Computed values

6H-SiC (No. 186) (initial symmetry P63mc) was studied in AM05, where its calculated min. direct gap equals 3.020 eV. Experiment gives SiC (3C, F-43m) a smallest direct gap of 5.8 eV (X5v-X1c critical point transition, assigned with band calculation, reflectivity). Within GFN1-xTB (tight binding), W2Mo2S7Se (No. 6) (ε = -3% along [010], all other strain components zero) is found to have a calculated min. direct gap of 1.616 eV. Within HSEsol, LaGe2SbTe5 (P3m1) (on the lattice of YGe2SbTe5) is found to have a calculated min. direct gap of 0.867 eV. Within vdW-DF-cx, CuSe2NbO7 (Cmcm) is found to have a calculated min. direct gap of 0.229 eV. Ga2O3 (Pbcn) (+2.4% biaxial strain in the (001) plane, other dimensions held) was studied in HSE06@PBE, where its calculated min. direct gap equals 3.635 eV. In experiments on unstrained Ga2O3 (β, C2/m), the smallest direct gap is 4.9 eV (ARPES). Within HSE06@PBE, α-LiBO2 (2 GPa) is found to have a calculated min. direct gap of 7.955 eV. In the lab, LiBO2 (P21/c) at ambient pressure shows an optical gap of 7.56 eV (vacuum-UV transmission cutoff). Within GW (G0W0@PBE), AuBr (No. 141) is found to have a calculated min. direct gap of 3.367 eV. GaN (P63/mmc) was studied in WC, where its calculated min. direct gap equals 1.614 eV. In experiments on GaN (wurtzite, P63mc), the band gap is 3.4 eV (optical). Ga2AlBN4 (No. 6) was studied in PW91, where its calculated min. direct gap equals 2.589 eV. ZrTiCo2P2 (No. 115) was studied in GW (G0W0@PBE), where its calculated min. direct gap equals 2.008 eV. W2S3Te (No. 156) was studied in DFT-LDA, where its calculated min. direct gap equals 1.098 eV. Within mBJ, AgAlO2 (P63/mmc) is found to have a calculated min. direct gap of 3.788 eV. Within DFT-LDA, SiGe3 (No. 63) is found to have a calculated min. direct gap of 0.290 eV. Ga2B2N3As (No. 25) (8 GPa) was studied in GW (G0W0@PBE), where its calculated min. direct gap equals 1.492 eV. Ga2PAs (No. 115) (in the unit cell of In2PAs) was studied in HSE06 hybrid DFT, where its calculated min. direct gap equals 0.225 eV. Experimentally, GaP0.5As0.5 (alloy, F-43m) has a smallest direct gap of 2.04 eV (polycrystal, 1e+17 carriers per cm³, 300 K, electroreflectance). A 2D slab of W2MoS6 was studied in HSE06 hybrid DFT, where its calculated min. direct gap equals 2.418 eV.